First-principles data

| crystal | symmetry | system | theory | remark | top optical phonon [cm-1] | lab value |
|---|---|---|---|---|---|---|
| 1T-PtSe2 | P-3m1 | under biaxial strain of -1.2% in the (0001) plane | vdW-DF-C09 | without LO-TO splitting | 223 | - |
| B2NSb | P-6m2 | - | DFT-LDA | without LO-TO splitting | 1099 | - |
| C | R-3m | - | DFT-LDA | without LO-TO splitting | 1640 | C (diamond, Fd-3m): highest zone-centre phonon 1332 cm⁻¹ (single crystal, Raman) |
| hexagonal MoP | - | - | GGA-PBE | without LO-TO splitting | 400 | highest zone-centre phonon 409 cm⁻¹ (single crystal, Raman at room temperature) |
| Pd3In2PCl | R3m | - | SevenNet-l3i5 (machine-learned potential) | without LO-TO splitting | 388 | - |
| Ti2CuAl | Pmmm | - | PET-MAD-S 1.6 (machine-learned potential) | without LO-TO splitting | 346 | - |
| cassiterite (SnO2) | - | - | rigid-ion Morse (force field) | without LO-TO splitting | 857 | highest zone-centre phonon 777 cm⁻¹ (rutile, single crystal, B2g mode) |
| FeRu | Pm-3m | - | MACE-MPA-0 (machine-learned potential) | without LO-TO splitting | 175 | - |
| wurtzite HgTe | P6_3mc | under biaxial strain of -1.5% in the (11-20) plane | PET-MAD-S 1.6+D3(BJ) (machine-learned potential) | without LO-TO splitting | 146 | HgTe (zinc blende, F-43m): highest zone-centre phonon 116 cm⁻¹ (film, 1.5 K, resonant Raman scattering) |
| GeInGaSe4 | I-4m2 | - | PET-OMat-S (machine-learned potential) | without LO-TO splitting | 210 | - |
| Ru3Al | Immm | - | PET-MAD-S 1.6 (machine-learned potential) | without LO-TO splitting | 389 | - |
| Nb4WC2N3 | P-6m2 | - | MACE-MPA-0 (machine-learned potential) | without LO-TO splitting | 603 | - |